When a two-dimensional (2D) nanosheet of monoclinic HgPSe3 [C2/c] (2 ML) is calculated with HSE06@PBE, the ionization potential is 6.26 eV.
When a two-dimensional (2D) nanosheet of ZrSn3Se8 is calculated with HSE06, the theoretical band gap is 0.88 eV.
When the (010) face of FeB-type lanthanum monosilicide (7.9 Å thick film) is calculated with PBEsol, the density of states within about 0.2 eV of the Fermi level is 0.764 states/eV per atom.
As measured, FeF2 (P42/mnm) has an ordered moment of 4 μB (for Fe, 23 K). When tetragonal FeF2 (iron(II) fluoride) [P42/mnm] is calculated with PBE (remark: not the ground state), the density of states within about 0.2 eV of the Fermi level is 0.457 states/eV per atom, the spin polarisation near the Fermi level is -100 % and the largest spin moment on one atom is 3.674 μB.
When tetragonal LiCu [P4/mmm] is calculated with MACE-MPA-0 (machine-learned potential) (remark: doubtful: the cell and its end members may not have kept one structure), the energy of mixing from Li and Cu in the Fm-3m structure is -24.66 meV/atom.
We ran PBEsol on Al substituting for Si (site 6 of 7) in W3MoGeSi7 [Pm] (14.3% Al) and found that its density of states within about 0.4 eV of the Fermi level is 0.247 states/eV per atom.
As measured, K (Im-3m) has a mean surface energy of 0.12 J/m². When the (111) surface of K [Im-3m] (7.5 Å film) is calculated with PBE (remark: doubtful: it includes the strain energy of another functional's geometry), the surface energy is 0.13 J/m².
When the (001) face of B1 scandium antimonide (11.8 Å thick film) is calculated with PBE, the mean distance to the nearest neighbour is 2.900 Å, the distance between the film's outermost nuclei is 9.125 Å and the shortest distance between two atoms is 2.851 Å.
When a Pb dopant on a Bi site (site 1 of 2) in a sheet of Bi2InSbTe6 (site fraction 1/4) is calculated with PBE (remark: doubtful: the moment doesn't fit the electron count, so bands are partly filled on this k-mesh), the theoretical widest gap near the Fermi level is 0.354 eV and the theoretical gap between filled and empty levels is 0.000 eV.
We ran PBEsol on a neutral missing Zr atom in tetragonal ordered ZrGe0.5Si0.5O4 [P-4m2] (supercell of 24 atoms) and found that its net spin moment of the cell is 4 μB.
When monoclinic NbSnS2Se2 [Cm] is calculated with rev-vdW-DF2, the density of states within about 0.2 eV of the Fermi level is 0.393 states/eV per atom.
When undoped SiO2 (quartz, P3121) is measured, the band gap is 9.0 eV (approximate). When a neutral Li interstitial in alpha-quartz silica (supercell of 27 atoms) is calculated with PBEsol, the theoretical widest gap near the Fermi level is 5.342 eV and the theoretical gap between filled and empty levels is 0.000 eV.
When the (11-20) surface of Al2PAs [R3m] (6.0 Å film) is calculated with PBE+D3(BJ) (remark: doubtful: it includes the strain energy of another functional's geometry), the surface energy is 1.10 J/m².
When hexagonal Mg4AsBr4Cl [P-6] is calculated with PET-OMAD-S+D3(BJ) (machine-learned potential), the energy of formation is -1.36 eV per atom.
We ran PBEsol on a (0001) film of Sb (about 15 Å thick) and found that its lattice constant a is 4.327 Å, its mean distance to the nearest neighbour is 2.924 Å and its height between the outermost atoms is 12.62 Å.
When the (010) face of m-hafnium oxide (10.3 Å thick film) is calculated with MACE-MPA-0 (machine-learned potential), the surface energy is 2.38 J/m².
When W0.5Mo0.5SSe (alloy, P63/mmc) is measured, the optical gap is 1.74 eV (nanostructure, UV-Vis absorbance). When a neutral missing Se atom (site 2 of 4) in triclinic ordered W0.5Mo0.5SSe [P1] (supercell of 24 atoms) is calculated with PBE0@PBE, the theoretical widest gap near the Fermi level is 1.461 eV and the theoretical gap between filled and empty levels is 1.461 eV.
When the (001) face of orthorhombic-II zirconia (12.9 Å thick film) is calculated with PBE0@PBE, the ionization potential is 9.18 eV.
We ran PBE on the (11-20) surface of InBAs2 [P3m1] (5.6 Å film) (remark: doubtful: it includes the strain energy of another functional's geometry) and found that its surface energy is 0.09 J/m².
When orthorhombic Co3IrGa12 [Amm2] is calculated with LDA, the theoretical band gap is 0.00 eV.
We ran SevenNet-l3i5 (machine-learned potential) on an As dopant on a Si site in trigonal C3Si [P3m1] (site fraction 1/9) and found that its substitution energy is 1.90 eV.
We ran r²SCAN on tetragonal LaCu2Ge2 [I4/mmm] and found that its density of states within about 0.4 eV of the Fermi level is 0.265 states/eV per atom.
When a neutral missing Sb atom (site 7 of 7) in monoclinic InGa4Al2Sb7 [Cm] (supercell of 42 atoms) is calculated with PBE, the theoretical gap between filled and empty levels is 0.000 eV.
When Br substituting for O (site 1 of 4) in Y2TaNbO8 [C2] (1 in 16) is calculated with LDA, the net spin moment of the cell is 1.001 μB and the largest spin moment on one atom is 0.667 μB.
When the (11-20) face of rhombohedral ordered Ga0.5In0.5P0.5Sb0.5 [R3m] (8.5 Å thick film) is calculated with PBEsol, the electron affinity is 3.96 eV.
In the lab, bulk AlAs (F-43m) shows a band gap of 2.16 eV (298 K). We ran BLYP on the (110) face of zinc-blende aluminum arsenide (8.1 Å thick film) and found that its theoretical band gap is 1.33 eV.
When Ba2GeSe2Te2 [P21/m] is calculated with PBEsol, the theoretical widest gap near the Fermi level is 0.643 eV and the theoretical gap between filled and empty levels is 0.643 eV.
When a substitutional Li dopant in fcc copper (site fraction 1/27) is calculated with PBE, the substitution energy is -0.20 eV.
We ran BLYP on the (11-20) face of rhombohedral YAlO3 (yttrium orthoaluminate) [R-3c] (5.3 Å thick film) and found that its electron affinity is 1.82 eV.
We ran PBE on monoclinic ordered Si0.5Sn0.25Ge0.25 [P21/m] (remark: doubtful: it includes the strain energy of another functional's geometry) and found that its energy of formation is 0.11 eV per atom.
We ran r²SCAN+SOC on the (11-20) surface of ThCd2 [P6/mmm] (15.1 Å film) (remark: doubtful: it includes the strain energy of another functional's geometry) and found that its surface energy is 1.07 J/m².
We ran r²SCAN+D4 on a P dopant on an O site in hexagonal HCdOCl [P63mc] (site fraction 1/8) and found that its net spin moment of the cell is 1 μB and its largest spin moment on one atom is 0.065 μB.